Calculated properties

Task: estimate the r²SCAN result for rhombohedral Mo₂Co₃Ag₂ (R3m, No. 160) (constrained to the Ti₂Co₃Ag₂ lattice).
Answer: net magnetic moment μ 0.7 μ_B/atom

Q: What does TPSSh give for triclinic Mo₂O₂ICl₇ (P1, No. 1) (-0.75% (100) biaxial strain)?
A: The computed smallest valence-to-conduction band gap at the same k-point is 1.174 eV.

Experiment gives ZrSi2 (Cmcm) a Young's modulus of 234.8 GPa (ceramic, 293 K, hot pressed, grain size 20-30 um).
Task: estimate the PBEsol result for ZrSi2 (P6222).
Answer: density of states within about 0.2 eV of the Fermi energy 0.439 states/eV per atom, arithmetic mean of the Voigt and Reuss shear moduli 102.5 GPa, E_Hill 247.7 GPa, C11 283.9 GPa, C12 70.45 GPa and C13 48.74 GPa

Task: estimate the HSE06 result for tetragonal UCo₅Si₃ (P4/mmm, No. 123) ((001) biaxial strain, ε_∥ = +2.25%, ε_⊥ = 0).
Answer: degree of spin polarisation around E_F -3.77 %

Experimentally, unstrained Cu2ZnSnS4 (I-4) has a volume of 20.02 Å³/atom (293 K, diffraction).
Task: estimate the HSE06 result for Cu2ZnSnS4 (Pmn21) (+1.2% biaxial strain in the (010) plane).
Answer: mean atomic volume 20 Å3/atom

Task: estimate the r2SCAN+rVV10 result for rhombohedral VMn₃Te₈ (R3̄m, No. 166).
Answer: E_form -0.4 eV/atom

Q: What does PET-MAD-S 1.6 (machine-learned potential) give for orthorhombic Hf₃TiCr₂Si₄ (Amm2, No. 38)?
A: The mean atomic volume is 15 Å3/atom.

Q: What does vdW-DF2 give for rhombohedral Cu₄Co₈Sn₃Si (R3̄m, No. 166) (remark: doubtful: the average over energy may be far from the value at the Fermi level itself, and can even change the other way)?
A: The density of states within about 0.4 eV of the Fermi energy is 0.993 states/eV per atom.